First-principles data

According to PBE, gold on the nickel site in yttrium nickel borocarbide (I4/mmm, tetragonal) (10% Au-doped) has a DOS within ~0.4 eV of E_F of 0.427 states/eV per atom. According to PW91, a (11-20)-oriented surface of SnZnAsSb (R3m, rhombohedral) (film thickness 4.3 Å) has an ionization energy of 4.86 eV. At the r2SCAN level, the (11-20) surface of Mg2Sn2As3 (R3m) (10.1 Å film) shows a DOS within ~0.2 eV of E_F of 0.153 states/eV per atom. According to PET-OMAD-S+D3(BJ) (machine-learned potential), ZrSeS2 (Pm, monoclinic) has a bulk elastic modulus of 47 GPa. In the lab, GaN (P63mc) shows an ionisation energy of 7.5 eV (p-type; sum of electron affinity and band gap). According to PBE, a (10-10)-oriented surface of gallium mononitride (film thickness 5.5 Å) has an ionization energy of 5.73 eV. At the PBE level, CuNiCo (P3m1, trigonal) shows a net magnetic moment μ of 0.73 Bohr magnetons per atom. According to PBE+D3(BJ), a (111)-oriented surface of diamond (carbon) (film thickness: 10.3 Å, termination: H) has an ionization energy of 3.61 eV. At the rVV10 level, a (100)-oriented surface of orthorhombic ruthenium diboride (film thickness 4.3 Å) (remark: doubtful: it includes the strain energy of another functional's geometry) shows a surface energy σ of 2.88 J m⁻². According to PBE+D3(BJ), neutral sulfur on the selenium site in Mo2S3Se (P3m1, trigonal) (simulation box of 24 atoms) has a mean outward displacement of first-shell atoms from the defect site of -0.020 Å and a maximum atomic displacement in the host lattice of 0.020 Å. According to r2SCAN, lead on the aluminum site (site 2 of 2) in Al3ScN4 (Pmm2, orthorhombic) (1-in-12 replacement) (remark: doubtful: it includes the strain energy of another functional's geometry) has a substitution energy E_sub of 6.34 eV. At the MACE-MPA-0 (machine-learned potential) level, a (010)-oriented surface of VTiO4 (Cmmm, orthorhombic) (film thickness 6.5 Å) shows a surface energy σ of 0.32 J m⁻². At the LDA level, Mo2Nb2Se6TeS (P3m1, trigonal) shows a mean atomic volume of 20.4 A^3/atom. According to PBEsol, a sheet of WMoTeSe3 (remark: doubtful) has an electron affinity of 5.02 eV. At the PBE level, the (010) surface of VCoSi (Pnma) (5.3 Å film) shows a ⟨d_NN⟩ of 2.295 Å, a geometric slab thickness excluding atomic radii of 3.995 Å and a smallest interatomic separation of 2.230 Å. Experimentally, MgZnO2 (alloy, P63mc) has a band gap of 4.5 eV (film). At the B3LYP+D4 level, a neutral O interstitial in MgZnO2 (P3m1) (36-atom cell) shows a calculated largest energy gap near the Fermi level of 3.858 eV and a calculated gap between the highest occupied and lowest unoccupied levels of 3.858 eV. As measured, SiO2 (amorphous) has an ionisation energy of 9.4 eV. At the revPBE level, a (001)-oriented surface of rutile-type silicon(IV) oxide (film thickness 4.0 Å) shows an ionization energy of 6.89 eV.